First-principles data

| Compound | Space group | Case | Method | Result | measured |
|---|---|---|---|---|---|
| tetragonal CdP4Si2Zn | I-4, no. 82 | point defect Li(Cd) | the study of a defect (r2SCAN, against HSE06's band edges) | defect formation energy at mid-gap under the most favorable growth conditions 0.32 eV; defect formation energy E_f (most stable site, EF at mid-gap, growth conditions favoring the defect) 0.32 eV | - |
| galena (PbS) | Fm-3m | - | HSE06 | calculated Eg^dir 0.80 eV; calculated electronic band gap Eg with SOC included 0.30 eV | smallest direct gap = 0.41 eV (rocksalt, 300 K), band gap = 0.42 eV (300 K) |
| rhombohedral Co4GaGeMn2 | R-3m, no. 166 | - | r2SCAN | net magnetic moment μ 1.16 μ_B/atom | - |
| hexagonal Hf5NiSb3 | P6_3/mcm, no. 193 | - | PBEsol | volume per atom 19.5 A^3/atom | - |
| monoclinic GaK3O3 | C2/m, no. 12 | - | r2SCAN | calculated Eg 3.33 eV | - |
| rhombohedral Co8Rh15S32W | R-3m, no. 166 | - | r2SCAN | volume per atom 17.0 A^3/atom | - |
| tetragonal Ga3MnNi4 | P4/mmm, no. 123 | - | r2SCAN | mass density 8.64 g/cm^3; energy relative to competing phases 32 meV per atom; cohesive energy 4.16 eV per atom; DOS at the Fermi level 0.48 per eV per atom | - |
| Cs2NiAs2 | Cmcm | - | r2SCAN+rVV10 | enthalpy of formation -0.56 eV per atom | - |
| monoclinic Ba2O5S | C2/m, no. 12 | - | r2SCAN | mass density 4.54 g/cm^3; energy relative to competing phases 28 meV per atom; cohesive energy 5.16 eV per atom | - |
| ZrSn2O6 | P-31m | - | HSE06 | calculated Eg 5.00 eV | - |
| spinel Lu2MgSe4 | - | point defect H(i) | r2SCAN+rVV10, against HSE06's band edges | formation energy of interstitial H⁺ with the Fermi level at the valence band maximum 0.56 eV | - |
| orthorhombic C3HfTa2 | Immm, no. 71 | (010)-oriented surface, slab: large | BEEF-vdW, on RPBE's structures | O adsorption energy (BEEF-vdW) -0.19 eV | - |
| Rb2Sn3Br8 | C2/m | - | r2SCAN+rVV10 | enthalpy of formation -1.16 eV per atom | - |
| monoclinic Ag2CdS2Se2Si | C2, no. 5 | - | r2SCAN | volume per atom 23.8 A^3/atom | - |
| Ba2OTe | P4/nmm | - | HSE06 | calculated Eg 2.65 eV | band gap = 2.93 eV (single crystal, optical absorption edge) |
| monoclinic LaO6SbSr2 | P2_1/c, no. 14 | neutral point defect V(O), O-rich | HSE06 | formation enthalpy 4.46 eV | - |
| Ba2CoWO6 | Fm-3m | (111) surface | r2SCAN | surface energy 0.97 J m⁻² | - |
| tetragonal As4BeSi2Zn | I-4, no. 82 | point defect Ca(Zn) | the study of a defect (r2SCAN, against HSE06's band edges) | defect formation energy at mid-gap under the most favorable growth conditions 2.20 eV; defect formation energy E_f (most stable site, EF at mid-gap, growth conditions favoring the defect) 2.20 eV | - |
| tetragonal Pd4Se | P-42_1c, no. 114 | (112)-oriented surface | r2SCAN+rVV10 | surface energy 1.42 J m⁻² | - |
| LiSb3O8 | P21/c | - | r2SCAN, under hydrostatic pressure | B (hydrostatic compression) 151 GPa | - |
| orthorhombic SbSc3Te2 | Immm, no. 71 | - | RPBE | RPBE ΔE_ads(*H) 0.19 eV | - |
| monoclinic MgNb8O28Sn7 | C2, no. 5 | - | r2SCANh | enthalpy of formation -2.33 eV per atom | - |
| monoclinic HfNZr4 | C2/c, no. 15 | (11-1)-oriented surface | r2SCAN | surface energy 2.03 J m⁻² | - |
| In2AlN3 | Cmc21 | - | HSE06 | calculated Eg^dir 2.06 eV | - |